Simulation summary

According to HSE06, CaO2 (Cmcm) (-1.5% biaxial strain in the (001) plane) has a theoretical electronic band gap of 4.54 eV. At the HSE06 level, AgAl3Sb2Te2 (P-4m2) shows a theoretical electronic band gap of 1.56 eV. At the HSE12 level, MgNbZn2 (Fm-3m) shows a theoretical electronic band gap of 0.00 eV. According to HSE06, Nb3Pt4 (I4/mmm) has a theoretical electronic band gap of 0.00 eV. According to r2SCAN, HfTiZr2S6Se2 (Cm) has a theoretical electronic band gap of 0.70 eV. According to vdW-DF3-opt1, orthorhombic ZnSiN2 has a theoretical electronic band gap of 3.38 eV. At the HSE06 level, defect stannite ZnGa2Se4 shows a theoretical electronic band gap of 2.09 eV. As measured, ZnGa2Se4 (I-42m) has a band gap of 2.32 eV (defective stannite, single crystal, 298 K, optical absorption). At the HSE06 level, Ti4GaSi (I422) shows a theoretical electronic band gap of 0.00 eV. According to OFR2, HfBi2 (P4/nmm) has a theoretical electronic band gap of 0.00 eV. According to HSE06, Mg4S3O5 (R3) has a theoretical electronic band gap of 3.61 eV. At the mBEEF level, ordered Ge0.5Si0.5O2 (I-4) shows a theoretical electronic band gap of 5.55 eV. At the HSE06 level, ZrPd2O6 (P-31m) (-1% uniaxial strain along [1-100]) (remark: doubtful: the k-points may have missed a band edge, or a crossing of bands) shows a theoretical electronic band gap of 2.75 eV.